Calculated properties

optB86b-vdW predicts that Mn15Si26 (manganese silicide) in I-42d has a net spin moment of 0.00 μB per atom.
In the lab, MnNi2Sn (Fm-3m) shows a formation enthalpy of -118.8 kJ/mol (298 K, direct reaction calorimetry). BEEF-vdW, with its ensemble's spread gives full-Heusler MnNi2Sn a formation energy from the elements of -0.20 eV per atom.
When LiGaTe2 (I-42d) is measured, the band gap is 2.41 eV (chalcopyrite, single crystal, 298 K). HSE06, corrected for spin-orbit coupling gives chalcopyrite lithium gallium ditelluride a calculated direct gap Eg^dir of 2.30 eV.
r2SCAN+D4 predicts that T′-Nd2CuO4 in I4/mmm has a formation energy from the elements of -2.87 eV per atom.
revTPSS predicts that YNiAl2 intermetallic in Cmcm has a unit-cell edge length a of 4.018 angstrom, a b-axis lattice constant of 10.188 angstrom and a cell length c of 6.820 angstrom.
r2SCAN gives AsCV2 MAX phase a crystal cohesive energy of 5.56 eV per atom.
r2SCAN predicts that cristobalite-type boron orthophosphate has a formation energy from the elements of -2.48 eV per atom.
In experiments on TaC (Fm-3m), the C44 is 153 GPa (B1, single crystal, ultrasonics). vdW-DF3-opt2 predicts that cubic tantalum(IV) carbide has a c33 of 759 GPa, a c44 of 178 GPa and a c66 of 178 GPa.
In the lab, BNaO8Si3 (P-1) shows a bulk modulus of 69.8 GPa (triclinic feldspar, B ordered in T1o, single crystal, 300 K, high-pressure single-crystal X-ray diffraction). r2SCAN+rVV10, Reuss's bound, as under hydrostatic pressure gives BNaO8Si3 in P-1 a bulk modulus of 74 GPa.
As measured, Ca3Cr2O12Si3 (Ia-3d) has a C44 of 84 GPa (uvarovite, garnet, single crystal, 298 K). r2SCAN+rVV10 predicts that uvarovite (Ca3Cr2O12Si3) has a c33 of 318 GPa, a c44 of 86.9 GPa and a c66 of 86.9 GPa.
When Li2Se (Fm-3m) is measured, the formation enthalpy is -425.9 kJ/mol, or -1.471 eV/atom (298.15 K, bomb calorimetry). PET-OMat (a learned potential that was trained on PBE), at its own relaxed structure and not DFT's gives antifluorite Li2Se in Fm-3m a formation energy from the elements of -1.27 eV per atom.
HSE06 predicts that chiolite (Al3F14Na5) has a calculated Eg of 9.00 eV.